evGW0@r2SCAN run on AgCdHgBSe4 [I-4], +3% uniaxial strain along [100] finished: calculated minimum direct band gap = 0.605 eV
GGA-PBEsol run on MoKRbCl4Br2 [C2], uniaxial ε_[001] = +2.4%, ε_⊥ = 0 finished: density of electronic states g(E) within roughly 0.2 eV on either side of the Fermi level = 0.604 states/eV per atom, spin polarisation near the Fermi level = 100 %, largest single-site spin moment (m_max) = 1.426 μB, strain-induced change in total energy = 1.221 meV atom⁻¹, axial stress under uniaxial loading (tensile positive) = 0.504 GPa
optB88-vdW run on MgLaGeI [R-3m] finished: calculated minimum direct band gap = 1.032 eV
TM run on Hf2NbS5Te [Cm] finished: calculated E_gap = 0.00 eV
HSE run on BiF3 [P63/mmc], at a pressure of 10 GPa finished: lattice parameter a = 3.990 Å, lattice parameter c = 7.021 Å, crystallographic density D_x = 9.125 g/cm3, mean nearest-neighbor separation = 2.307 Å, smallest first-neighbour distance of bismuth = 2.304 Å, longest Bi–X distance (X = first-shell neighbor) = 2.597 Å; vs lab value: BiF3 (phase not stated) at ambient pressure: density 8.3 g/cm³
HSE run on PbSnO3 [R-3], +1.5% uniaxial strain along [1-100] finished: calculated E_gap = 4.14 eV; vs lab value: unstrained PbSnO3 (Fd-3m): band gap 2.8 eV (powder, UV-vis diffuse reflectance)
DFT-LDA run on Mo3Ti5 [P4/mmm], -2.25% strain applied along the [001] axis finished: density of electronic states g(E) within roughly 0.2 eV on either side of the Fermi level = 1.516 states/eV per atom, strain-induced change in total energy = 2.940 meV atom⁻¹, axial stress under uniaxial loading (tensile positive) = -2.706 GPa
r2SCAN+D3(BJ) run on PdPt3Te8 [R-3m] finished: density of electronic states g(E) within roughly 0.4 eV on either side of the Fermi level = 0.320 states/eV per atom
DFT-LDA run on Mn6CN2 [P-31m], at a pressure of 10 GPa (remark: doubtful: it relaxed to a cell whose proportions differ from the given one's by over 8%) finished: mean atomic volume = 8.4 A^3/atom
HSE run on CdRb2GeSe4 [C2] finished: mean atomic volume = 33.5 A^3/atom
GGA-PBEsol run on Ge2MgSSe2 [P-3m1] finished: Hill shear modulus = 41.95 GPa, Young's modulus (Voigt–Reuss–Hill average) = 104.4 GPa, elastic constant C11 = 124.9 GPa, elastic constant C12 = 36.44 GPa, elastic constant C13 = 46.25 GPa
OFR2 run on Zn2Cu2Sr3As4 [P-3m1], biaxially strained by +2.4% in the (0001) plane finished: density of electronic states g(E) within roughly 0.4 eV on either side of the Fermi level = 0.038 states/eV per atom
GGA-PBEsol run on WAs [Cmcm] finished: formation energy from the elements = 0.11 eV/atom
PBEsol+DMFT run on AgCo3Rh [R3m] finished: largest long-lived d-shell local moment in the paramagnetic state = 1.308 μB, instantaneous d-shell moment (maximum over sites) = 1.792 μB, quasi-particle mass in units of the bare band mass = 3.334
GGA-PBEsol run on TiCr2CdO6 [R3] (remark: without LO-TO splitting) finished: highest phonon wavenumber at q = 0 (without LO–TO splitting) = 624 cm-1
r²SCAN run on B2 CoFe finished: magnetic moment per atom = 2.41 μ_B/atom; vs lab value: saturation moment per atom 2.35 μB (CsCl type (B2), atomically ordered)
B3LYP run on cubic TiBaO3 [Pm-3m], at a pressure of 4 GPa finished: calculated minimum direct band gap = 3.654 eV; vs lab value: TiBaO3 (Pm-3m) at ambient pressure: band gap 3.41 eV (thermal gap from high-temperature equilibrium conductivity (above 600 C), conductivity minimum vs PO2)
SevenNet-l3i5 (machine-learned potential) run on Fe5NiSi2 [P-4m2] finished: Hill shear modulus = 42.58 GPa, Young's modulus (Voigt–Reuss–Hill average) = 119.8 GPa, elastic constant C11 = 350.5 GPa, elastic constant C12 = 86.68 GPa, elastic constant C13 = 203.2 GPa, elastic constant C33 = 239.0 GPa
PET-OMat-S (machine-learned potential) run on Co [Fm-3m], -3% uniaxial strain along [001] finished: mean atomic volume = 10.8 A^3/atom; vs lab value: unstrained Co (Fm-3m): volume 11.13 Å³/atom (diffraction)
HSE run on Mn4MgCaO10 [Amm2] (remark: not the ground state) finished: magnetic moment per atom = 0.75 μ_B/atom
PBEsol0 run on Sr2UZnO6 [Fm-3m] finished: calculated E_gap = 4.35 eV
PET-OMat-S (machine-learned potential) run on Ni3CoCa2P4 [P-4m2] finished: softest optical mode frequency at q = 0 (negative if unstable) = 111.8 cm-1
r²SCAN run on Mo3S4 [R-3] finished: formation energy from the elements = -0.80 eV/atom
r²SCAN run on MoMnCo6 [P-6m2] (remark: doubtful) finished: density of electronic states g(E) within roughly 0.2 eV on either side of the Fermi level = 0.964 states/eV per atom, spin polarisation near the Fermi level = -21.38 %, largest single-site spin moment (m_max) = 3.385 μB